{"compound": "CdZnSSe", "space_group": "P3m1, #156", "system": "aluminum dopant on a zinc site (AlZn) (site 3 of 3), substitution level 1/9", "method": "PBE", "calculated widest gap near the Fermi level [eV]": 0.529, "calculated gap between filled and empty levels [eV]": 0.000, "experiment": "Cd0.5Zn0.5S0.5Se0.5 (wurtzite, P63mc): band gap 2.45 eV (film, 300 K, optical transmission)"}